First-principles data

| Crystal | Symmetry | System | Method | Volume [Å³/atom] | measured |
|---|---|---|---|---|---|
| fluorite-type CoSi<sub>2</sub> | Fm-3m, #225 | under uniaxial strain of -2% in the [111] direction | rVV10 | 12.9 | unstrained CoSi2 (Fm-3m): volume 12.87 Å³/atom (diffraction) |
| tetragonal CaZr<sub>2</sub>Ir<sub>2</sub> | I4/mmm, #139 | (001) biaxial strain, ε = +1.5% | PET-OMAD-S (machine-learned potential) | 22.1 | - |
| Sc2ZnSb | Amm2 | - | DFT-r2SCAN | 21.5 | - |
| MgTiTeO6 | P312 | - | DFT-PBEsol | 11.2 | - |
| cubic W<sub>3</sub>Mo | Pm-3n, #223 | - | PET-OMAD-S (machine-learned potential) | 15.8 | - |
| rhombohedral Bi | - | under uniaxial strain of +1.5% in the [1-100] direction | DFT-r2SCAN | 36.8 | unstrained Bi (R-3m): volume 35.38 Å³/atom (diffraction) |
| trigonal TaW<sub>3</sub>C<sub>2</sub>N<sub>2</sub> | P3m1, #156 | - | PET-OMAD-S (machine-learned potential) | 10.4 | - |
| monoclinic Cd<sub>2</sub>Sn<sub>2</sub>As<sub>2</sub>PSb | C2, #5 | - | DFT-r2SCAN | 29.1 | - |
| tetragonal PtZnSi<sub>4</sub>N<sub>4</sub> | P4<sub>2</sub>/mcm, #132 | - | r2SCAN+D3(BJ) | 28.3 | - |
| orthorhombic BaMgZnGa<sub>2</sub> | F222, #22 | - | r2SCAN+D3(BJ) | 23.2 | - |
| AgBO2 | I-42d | - | SCAN+rVV10 | 9.1 | - |
| monoclinic La<sub>2</sub>AgAuIn<sub>2</sub>Ga<sub>4</sub> | C2, #5 | (001) biaxial strain, ε = -1.6% | PET-OMat-S (machine-learned potential) | 22.4 | - |